With PBE+D3(BJ), we obtain for GaNaSSe (P3m1) an average volume per atom of 25.4 Å3/atom.
With PBE, we obtain for CeOS (F-43m) an average volume per atom of 19.0 Å3/atom.
When unstrained AlSb (F-43m) is measured, the volume is 28.86 Å³/atom (diffraction). With PBE, we obtain for cubic AlSb (uniaxial [110] strain of -0.8%) an average volume per atom of 29.9 Å3/atom.
Calculations on V6FePt (Pm-3) with PBE yield an average volume per atom of 13.3 Å3/atom.
With PET-MAD-S 1.6 (machine-learned potential), we obtain for C<sub>7</sub>Hf<sub>2</sub>Ta<sub>4</sub>W (Cm) an average volume per atom of 11.3 Å3/atom.
With MACE-MPA-0 (machine-learned potential), we obtain for As<sub>2</sub>Mg<sub>3</sub>P<sub>2</sub>Sb<sub>2</sub> (Cmm2) an average volume per atom of 27.0 Å3/atom.
Calculations on AgBr<sub>8</sub>SbSn<sub>2</sub> (P4mm) with rev-vdW-DF2 yield an average volume per atom of 40.7 Å3/atom.
As measured, Al2Au (Fm-3m) at ambient pressure has a volume of 18.00 Å³/atom (diffraction). With r2SCAN, we obtain for purple gold (Al<sub>2</sub>Au) (at 5 GPa) an average volume per atom of 17.5 Å3/atom.
Calculations on HgPbSSe (R3m) with PBEsol yield an average volume per atom of 24.1 Å3/atom.
With MACE-MPA-0 (machine-learned potential), we obtain for Co<sub>2</sub>Fe<sub>3</sub>Ni<sub>2</sub> (Cm) (biaxial ε<sub>∥</sub> = +3%, (010) plane) an average volume per atom of 11.9 Å3/atom.
With PBE, we obtain for ordered Hf<sub>0.5</sub>Zr<sub>0.5</sub>ReSi (Amm2) an average volume per atom of 16.0 Å3/atom.
Calculations on Pd8Pb3Si (P-6m2) with r2SCAN yield an average volume per atom of 17.3 Å3/atom.
Calculations on Co<sub>2</sub>Fe (C2/m) (biaxial ε<sub>∥</sub> = +3%, (001) plane) with PBEsol yield an average volume per atom of 10.9 Å3/atom.
With r2SCAN, we obtain for MnO<sub>3</sub>V (R3c) (remark: doubtful: two programs disagree under PBEsol) an average volume per atom of 10.2 Å3/atom.
Calculations on ordered Hf<sub>0.2</sub>Zr<sub>0.8</sub>N (I4/m) with PET-MAD-S 1.6 (machine-learned potential) yield an average volume per atom of 12.1 Å3/atom.
With rev-vdW-DF2, we obtain for MnPS<sub>3</sub> (C2/m) (biaxial ε<sub>∥</sub> = +2.4%, (001) plane) an average volume per atom of 20.7 Å3/atom.
Calculations on C<sub>5</sub>Hf<sub>2</sub>Ti<sub>2</sub>W (R3m) with LAK yield an average volume per atom of 11.3 Å3/atom.
In the lab, Fe (Im-3m) shows a volume of 11.84 Å³/atom (diffraction). With EAM (force field), we obtain for bcc Fe (Im-3m) an average volume per atom of 11.8 Å3/atom.
Calculations on Ti3AlO6 (R3) with SevenNet-l3i5 (machine-learned potential) yield an average volume per atom of 10.1 Å3/atom.
Experiment gives unstrained TeZr (Pnma) a volume of 24.20 Å³/atom (293 K, diffraction). With PBE, we obtain for MnP-type TeZr (uniaxial [100] strain of -0.5%) an average volume per atom of 24.5 Å3/atom.
In the lab, IrSi (Pnma) shows a volume of 13.99 Å³/atom (diffraction). Calculations on IrSi (P2<sub>1</sub>3) with PBEsol yield an average volume per atom of 13.2 Å3/atom.
Calculations on CrFeGa<sub>2</sub> (P4/mmm) (uniaxial [110] strain of +2.4%) with PBE yield an average volume per atom of 13.5 Å3/atom.
With PET-MAD-S 1.6 (machine-learned potential), we obtain for Ir<sub>2</sub>Si<sub>2</sub>Zn (P-3m1) (biaxial ε<sub>∥</sub> = +1%, (0001) plane) an average volume per atom of 14.7 Å3/atom.
With LAK, we obtain for O<sub>6</sub>PbSrTi<sub>2</sub> (P-6m2) an average volume per atom of 13.9 Å3/atom.
With PET-OMat-S (machine-learned potential), we obtain for Al<sub>10</sub>MoTi<sub>5</sub> (P4mm) an average volume per atom of 15.8 Å3/atom.
Calculations on C<sub>6</sub>Lu<sub>2</sub>Mn<sub>21</sub> (Fm-3m) with PBE yield an average volume per atom of 10.3 Å3/atom.
Experiment gives Cu2S4SnZn (I-4) a volume of 20.02 Å³/atom (293 K, diffraction). Calculations on wurtzstannite Cu<sub>2</sub>S<sub>4</sub>SnZn with PBEsol yield an average volume per atom of 19.5 Å3/atom.
Calculations on Ni<sub>3</sub>Pt (C2/m) (uniaxial [010] strain of +1%) with PBE yield an average volume per atom of 12.3 Å3/atom.
Calculations on LiMoO<sub>8</sub>P<sub>2</sub> (P3) with PBE yield an average volume per atom of 15.8 Å3/atom.
With PBE, we obtain for ordered Cd<sub>0.5</sub>Zn<sub>0.5</sub>Te (P3m1) (at 6 GPa) an average volume per atom of 28.9 Å3/atom.
Calculations on Cs<sub>2</sub>F<sub>6</sub>Ni (Fm-3m) with MACE-MPA-0 (machine-learned potential) yield an average volume per atom of 22.2 Å3/atom.
As measured, unstrained O3SrTi (Pm-3m) has a volume of 11.85 Å³/atom (diffraction). With PW91, we obtain for cubic O<sub>3</sub>SrTi (uniaxial [110] strain of -1%) an average volume per atom of 12.2 Å3/atom.